crystal  space group  theory  result  experiment
B2 RuSc (310)  Pm-3m, no. 221  r²SCAN  surface energy per unit area 2.20 J m-2  -
tetragonal CuBiI<sub>4</sub>  P4<sub>1</sub>22, no. 91  r²SCAN+rVV10  theoretical density 5.82 g/cm³; energy relative to the most stable decomposition products 41 meV atom⁻¹; cohesive energy E<sub>c</sub> 2.45 eV per atom  -
monoclinic ScMn<sub>2</sub>SbO<sub>6</sub>  C2/c, no. 15  r²SCAN+U  incompressibility 146 GPa  -
skutterudite Sn3Ir2S3  R-3  r²SCAN  total magnetic moment per atom 0.00 μ_B/atom  -
Sr3VSe5  Pnma  r²SCAN+D4  theoretical density 4.70 g/cm³; energy relative to the most stable decomposition products 106 meV atom⁻¹  -
CaAu(BF4)F6  P3  optB88-vdW  interlayer sliding barrier 1.08 meV/Å²; barrier height for layer gliding (at the higher-barrier gap where there are two) 1.08 meV/Å²  -
rhombohedral Al<sub>4</sub>Cu<sub>3</sub>RbO<sub>8</sub>  R-3m, no. 166  r²SCAN  incompressibility 170 GPa  -
orthorhombic AgNa<sub>2</sub>As (100)  Pnma, no. 62  r²SCAN+rVV10  ionisation energy 3.24 eV  -
Lu2Y2C3  C2  r²SCAN+rVV10  mean atomic volume 16.4 A^3/atom  -
wurtzite AlAs  P63mc  G0W0 with spin-orbit coupling  computed band gap 2.67 eV  AlAs (F-43m): band gap 2.16 eV
rock-salt tin telluride  -  r²SCAN+rVV10  mean atomic volume 31.7 A^3/atom  volume 31.11 Å³/atom (diffraction)
tetragonal Sn<sub>4</sub>In<sub>8</sub>Zn<sub>3</sub>TcSb<sub>16</sub>  P-4m2, no. 115  r²SCAN+rVV10  elastic shear modulus 21 GPa; modulus of elasticity in tension 56 GPa  -